Calculated properties

Cu<sub>2</sub>Th [P6/mmm, hexagonal] / MACE-MPA-0 (machine-learned potential) / polycrystalline shear modulus in the Voigt-Reuss-Hill approximation: 31.59 GPa / VRH-averaged elastic modulus E: 85.84 GPa / C11: 149.6 GPa / C12: 84.72 GPa / C13: 78.58 GPa / C33: 131.7 GPa
zinc-blende SnGe / DFT (PBE) / polycrystalline shear modulus in the Voigt-Reuss-Hill approximation: 29.32 GPa / VRH-averaged elastic modulus E: 72.63 GPa / C11: 74.53 GPa / C12: 32.16 GPa / C44: 36.46 GPa / Poisson's ratio (Voigt–Reuss–Hill average): 0.238
tetragonal PbTiO3 [P4mm] / DFT (PBE) / polycrystalline shear modulus in the Voigt-Reuss-Hill approximation: 38.33 GPa / VRH-averaged elastic modulus E: 95.86 GPa / C11: 174.8 GPa / C12: 80.82 GPa / C13: 47.26 GPa [expt.: Young's modulus = 81 GPa (298 K), C11 = 237 GPa (tetragonal), C12 = 101 GPa (Brillouin scattering), C13 = 77 GPa (single crystal, Brillouin scattering)]
h-BN [P63/mmc] / GFN1-xTB (tight binding) / polycrystalline shear modulus in the Voigt-Reuss-Hill approximation: 79.69 GPa / VRH-averaged elastic modulus E: 197.6 GPa / C11: 843.7 GPa / C12: 240.0 GPa / C13: 1.29 GPa / C33: 10.65 GPa [expt.: Young's modulus = 33.73 GPa (α, ceramic, 298 K, hot-pressed, perpendicular to pressing direction), C11 = 811 GPa (hexagonal layered, inelastic x-ray scattering), C12 = 169 GPa (single crystal, 300 K), C33 = 32 GPa (hexagonal); BN (cubic, F-43m): shear modulus = 409 GPa]
cubic perovskite ZrPbO<sub>3</sub> / DFT (PBE) / polycrystalline shear modulus in the Voigt-Reuss-Hill approximation: 78.78 GPa / VRH-averaged elastic modulus E: 202.5 GPa / C11: 295.3 GPa / C12: 87.76 GPa / C44: 65.44 GPa [expt.: C11 = 212.3 GPa (cubic perovskite, single crystal, paraelectric phase, about 151 K above the antiferroelectric transition, Brillouin light scattering), C44 = 71.3 GPa (cubic perovskite, single crystal, paraelectric phase, about 151 K above the antiferroelectric transition, Brillouin light scattering)]
InSc<sub>2</sub>YN<sub>4</sub> [I4/mmm, tetragonal] / SevenNet-l3i5 (machine-learned potential) / polycrystalline shear modulus in the Voigt-Reuss-Hill approximation: 99.07 GPa / VRH-averaged elastic modulus E: 250.2 GPa / C11: 292.4 GPa / C12: 99.74 GPa / C13: 122.3 GPa / C33: 310.5 GPa
zinc-blende GaAs [F-43m] / PBE+D4 / polycrystalline shear modulus in the Voigt-Reuss-Hill approximation: 42.85 GPa / VRH-averaged elastic modulus E: 106.7 GPa / C11: 108.8 GPa / C12: 50.35 GPa / C44: 55.39 GPa [expt.: shear modulus = 48.8 GPa (zincblende, isotropic polycrystal average), Young's modulus = 116 GPa, C11 = 119.04 GPa (β-ZnS type, single crystal, 298 K), C12 = 53.76 GPa (300 K), C44 = 59.44 GPa (single crystal, 300 K)]
CrHf<sub>2</sub>Ta<sub>3</sub>Sb<sub>2</sub> [Pm, monoclinic] / SevenNet-0 (machine-learned potential) / polycrystalline shear modulus in the Voigt-Reuss-Hill approximation: 48.12 GPa / VRH-averaged elastic modulus E: 130.9 GPa
InTe [Pnnm] / DFT (PBEsol) (remark: doubtful) / polycrystalline shear modulus in the Voigt-Reuss-Hill approximation: 16.46 GPa / VRH-averaged elastic modulus E: 42.04 GPa / Poisson's ratio (Voigt–Reuss–Hill average): 0.277 / longitudinal wave speed c<sub>L</sub> in a polycrystal: 2.820 km s⁻¹ / polycrystalline shear wave velocity: 1.566 km s⁻¹ / θ<sub>D</sub> from the mean sound velocity: 167.1 K [expt.: InTe (I4/mcm): Debye temperature = 169 K (single crystal, calorimetric, T^3 term of the specific heat)]
AlNi<sub>4</sub>CuSe<sub>8</sub> [F-43m, cubic] / PET-OMat-S (machine-learned potential) / polycrystalline shear modulus in the Voigt-Reuss-Hill approximation: 28.62 GPa / VRH-averaged elastic modulus E: 76.72 GPa / C11: 107.9 GPa / C12: 66.13 GPa / C44: 35.34 GPa
SnS2 [I-42d] / PBE+D3(BJ) / polycrystalline shear modulus in the Voigt-Reuss-Hill approximation: 12.20 GPa / VRH-averaged elastic modulus E: 30.46 GPa / relative total energy (Fd-3m phase taken as zero): 113.9 meV atom⁻¹
HgBe<sub>3</sub>O<sub>4</sub> [I-42m, tetragonal] / MACE-MPA-0 (machine-learned potential) / polycrystalline shear modulus in the Voigt-Reuss-Hill approximation: 68.50 GPa / VRH-averaged elastic modulus E: 178.7 GPa / C11: 221.0 GPa / C12: 123.0 GPa / C13: 119.9 GPa / C33: 205.1 GPa
WC-type MoP / PET-OMAD-S (machine-learned potential) / polycrystalline shear modulus in the Voigt-Reuss-Hill approximation: 111.8 GPa / VRH-averaged elastic modulus E: 286.5 GPa / C11: 301.5 GPa / C12: 126.3 GPa / C13: 185.7 GPa / C33: 427.4 GPa
NbTa<sub>2</sub>C<sub>3</sub> [Immm, orthorhombic] / PET-OMAD-S (machine-learned potential) / polycrystalline shear modulus in the Voigt-Reuss-Hill approximation: 148.8 GPa / VRH-averaged elastic modulus E: 382.5 GPa / Poisson's ratio (Voigt–Reuss–Hill average): 0.285 / longitudinal wave speed c<sub>L</sub> in a polycrystal: 6.327 km s⁻¹ / polycrystalline shear wave velocity: 3.467 km s⁻¹ / θ<sub>D</sub> from the mean sound velocity: 517.9 K
InN [F-43m] / DFT (PBEsol) / polycrystalline shear modulus in the Voigt-Reuss-Hill approximation: 52.73 GPa / VRH-averaged elastic modulus E: 140.0 GPa / energy difference ΔE with respect to the wurtzite phase: 10.72 meV atom⁻¹ / Poisson's ratio (Voigt–Reuss–Hill average): 0.328 / Vickers hardness predicted by an empirical model: 7.963 GPa / longitudinal wave speed c<sub>L</sub> in a polycrystal: 5.460 km s⁻¹ [expt.: InN (P63mc): Vickers hardness = 11.2 GPa]
wurtzite InP / DFT (PBE) / polycrystalline shear modulus in the Voigt-Reuss-Hill approximation: 31.08 GPa / VRH-averaged elastic modulus E: 79.42 GPa / C11: 104.6 GPa / C12: 42.32 GPa / C13: 30.54 GPa [expt.: InP (F-43m): shear modulus = 33 GPa, Young's modulus = 89 GPa]